DFT results

- RbSb(BF4)F3 (R3m): GGA-PBE volume 20.5 Å³/atom
- CrRh$_{6}$ZnC (#216): GGA-PBE computed band gap 0.00 eV
- orthorhombic TmCo2ScO6 (Pmc21): GGA-PBE shear modulus 97 GPa, Young's modulus 251 GPa
- ZrFeH$_{3}$ (#63): r²SCAN formation energy -0.36 eV/atom
- Sr$_{2}$InPaO$_{6}$ (#87): GGA-PBE density 6.65 g/cm³, cohesive energy 5.95 eV/atom
- Cu2CdHfSe4 (I-42m): r²SCAN volume 24.3 Å³/atom
- Bi$_{2}$PtO$_{2}$Br$_{4}$ (#12), start: r²SCAN: G0W0 from r²SCAN least direct gap by G0W0 from r2SCAN 2.54 eV, excess of the least direct gap over the band gap by G0W0 from r2SCAN 0.04 eV
- BaTiTeO6 (P312): r²SCAN density 4.98 g/cm³, energy above competing phases -45 meV/atom, cohesive energy 5.35 eV/atom
- Mg$_{6}$BiSb$_{3}$ (#156): r²SCAN+rVV10 density 4.54 g/cm³, energy above competing phases 7 meV/atom, cohesive energy 2.62 eV/atom
- EuIrAl$_{4}$Si$_{2}$ (#123): GGA-PBE density 5.77 g/cm³, energy above competing phases -52 meV/atom, cohesive energy 4.62 eV/atom, states at Fermi level 0.32 per eV per atom
- TiH (titanium monohydride) (#119): GGA-PBEsol volume 9.5 Å³/atom
- Cs2PdI6 (I4/mmm), no spin: r²SCAN+rVV10 density 5.20 g/cm³, cohesive energy 2.56 eV/atom
- CsLuSnS4 (P21): r²SCAN+rVV10 density 4.66 g/cm³, energy above competing phases 45 meV/atom, cohesive energy 4.43 eV/atom
- UIrGa$_{5}$ (#123): GGA-PBE volume 18.2 Å³/atom [expt.: volume 17.96 Å³/atom (diffraction)]
- Sr3SiH2 (Pnma): r²SCAN electronic permittivity by r2SCAN 10.10
- As$_{2}$SeS$_{2}$ (#14): r²SCAN+rVV10 formation energy -0.17 eV/atom